Simulation summary

Q: What does DFT-LDA give for a (0001)-oriented surface of hexagonal SnGe in No. 187 (hydrogen-terminated film, 7.0 Å thick)?
A: The calculated band gap is 0.00 eV.

Task: estimate the GGA-PBEsol result for cubic HfTi$_{3}$N$_{4}$ in No. 221.
Answer: volume 9.9 Å³ per atom

Q: What does PBE+D3(BJ) give for a neutral Nb-on-W antisite in WNbS2Se2 in P-6m2 (24-atom cell, from the pure elements)?
A: The defect formation energy is -1.04 eV.

Task: estimate the r²SCAN result for a (111)-oriented surface of cubic Pd$_{3}$Li in No. 221 (6.7 Å thin film).
Answer: work function 4.58 eV

Q: What does GGA-PBEsol give for tetragonal Ag$_{2}$CuAl in No. 119 (remark: without LO-TO splitting)?
A: The top optical phonon is 231 cm⁻¹.

Q: What does PW91 give for the (100) surface of Ga2AlNP2 in Imm2 (7.2 Å film)?
A: The ionization potential is 4.96 eV.

Task: estimate the GGA-PBEsol result for a neutral Rh vacancy in RhTe in P63/mmc (32-atom cell).
Answer: density of states within about 0.4 eV of the Fermi level 0.630 states/eV per atom

Task: estimate the GGA-PBEsol result for Al substituting for Cu in Ni2Cu2N in P4/mmm (8.33% Al).
Answer: lattice constant a 3.782 Å, lattice constant c 3.638 Å, mean distance from the doped site to its 2 nearest neighbours 1.976 Å and change in volume per atom 0.556 %

Experiment gives bulk MgSiO3 (enstatite, Pbca) a band gap of 8.8 eV (300 K, normal-incidence specular reflectance).
Task: estimate the GGA-PBEsol result for a (11-20)-oriented surface of rhombohedral magnesium metasilicate in No. 161 (4.9 Å thin film).
Answer: calculated band gap 3.22 eV

Q: What does GGA-PBEsol give for a (0001) film of Rh$_{3}$Si$_{2}$ (thickness of about 10 Å, with substitution of the outermost Rh by Pt)?
A: The density of states within about 0.2 eV of the Fermi level is 0.277 states/eV per atom.

Task: estimate the GGA-PBE result for a (110)-oriented surface of tungsten (4.5 Å thin film).
Answer: mean distance to the nearest neighbour 2.611 Å, distance between the film's outermost nuclei 2.070 Å and shortest distance between two atoms 2.611 Å

Measurements on YTiGe (P4/nmm) find a = 4.049, c = 7.63 Å (diffraction).
Task: estimate the r²SCAN result for tetragonal YTiGe in No. 129.
Answer: lattice constant a 4.058 Å and lattice constant c 7.652 Å

Task: estimate the GGA-PBEsol result for orthorhombic CdZnO$_{2}$ in No. 31.
Answer: lattice constant a 3.377 Å, lattice constant b 6.084 Å and lattice constant c 5.320 Å

When Te (P3121) is measured, the band gap is 0.34 eV (crystalline Te).
Q: What does GGA-PBE give for t-tellurium?
A: The calculated band gap is 0.15 eV.

Task: estimate the SevenNet-l3i5 (machine-learned potential) result for orthorhombic HfZr$_{2}$N$_{3}$ in No. 71.
Answer: bulk modulus 251 GPa

Q: What does GGA-PBE give for rhombohedral NaLiTa$_{2}$O$_{6}$ in No. 146?
A: The lattice constant a is 5.398 Å and the lattice constant c is 13.88 Å.

Task: estimate the GGA-PBEsol result for rhombohedral Au$_{4}$Cu in No. 166.
Answer: density of states within about 0.2 eV of the Fermi level 0.283 states/eV per atom

Q: What does DFT-LDA give for neutral H$_{\mathrm{i}}$ in hexagonal La$_{5}$Sn$_{3}$ in No. 193 (32 atoms/cell)?
A: The density of states within about 0.4 eV of the Fermi level is 0.949 states/eV per atom.

Q: What does GGA-PBEsol give for In2B2AlSb5 in C2221?
A: The energy of formation is 0.29 eV per atom.

Task: estimate the GGA-PBE result for N$_{\mathrm{S}}$ (next to 3 Cd and 1 Zn) in trigonal CdZnS$_{2}$ in No. 156 (x_N = 25%) (remark: doubtful: the moment doesn't fit the electron count, so bands are partly filled on this k-mesh).
Answer: net spin moment of the cell 0.706 μB and largest spin moment on one atom 0.407 μB

As measured, C (graphene monolayer, P63/mmc) has a work function of 4.4 eV (monolayer, UPS).
Q: What does rSCAN give for a sheet of orthorhombic carbon in No. 69 (5-layer stack)?
A: The work function is 4.36 eV.

Task: estimate the DFT-LDA result for As$_{\mathrm{S}}$ in hexagonal VSSe in No. 186 (1-in-8 replacement) (remark: doubtful).
Answer: net spin moment of the cell 0.000 μB

Q: What does PET-OMAD-S (machine-learned potential) give for neutral Ti$_{\mathrm{i}}$ in trigonal TiMoC in No. 156 (supercell size: 27 atoms, reference: pure elements)?
A: The defect formation energy is 5.10 eV.

Task: estimate the GGA-PBEsol result for GaAlSbAs in R3m.
Answer: energy of formation -0.23 eV per atom

Experimentally, GeSe (Pnma) has a band gap of 1.26 eV (nanostructure, 4 layers, diffuse reflectance).
Task: estimate the HSE06@PBE result for a sheet of α-germanium selenide (2-layer stack).
Answer: calculated band gap 1.40 eV

Task: estimate the GGA-PBEsol result for monoclinic Ti$_{4}$TaSiGe$_{6}$ in No. 3.
Answer: density 7.427 g/cm³, mean distance to the nearest neighbour 2.629 Å, lattice constant a 4.977 Å, lattice constant b 8.441 Å, lattice constant c 5.068 Å and β of the conventional cell 118.6 °

Q: What does GGA-PBEsol give for the (10-10) surface of ScHf5 in P-62m (14.3 Å film)?
A: The mean distance to the nearest neighbour is 3.030 Å, the distance between the film's outermost nuclei is 12.40 Å and the shortest distance between two atoms is 2.981 Å.

Q: What does GGA-PBE give for the (001) surface of bcc Fe in Im-3m (12.9 Å film)?
A: The net moment is 2.36 μB per atom.

Task: estimate the PET-OMat-S (machine-learned potential) result for the (110) surface of B2 RuTi in Pm-3m (10.9 Å film).
Answer: surface energy 2.52 J/m²

Task: estimate the GFN1-xTB (tight binding) result for cubic Sn$_{3}$SiGe$_{4}$ in No. 215.
Answer: shear modulus (Hill average) 23.77 GPa, Young's modulus (Hill average) 63.92 GPa, energy of mixing from SiGe and SnGe in the F-43m structure -22.82 meV/atom, Poisson's ratio (Hill average) 0.344, Vickers hardness (empirical estimate) 3.590 GPa and longitudinal speed of sound in a polycrystal 4.369 km/s

Task: estimate the GGA-PBE result for a (10-11)-oriented surface of corundum-type indium oxide (4.6 Å thin film).
Answer: mean distance to the nearest neighbour 2.093 Å, distance between the film's outermost nuclei 2.838 Å and shortest distance between two atoms 2.041 Å

Q: What does LAK give for a (11-20)-oriented surface of hexagonal YSeH in No. 187 (3.8 Å thin film)?
A: The ionization potential is 5.99 eV.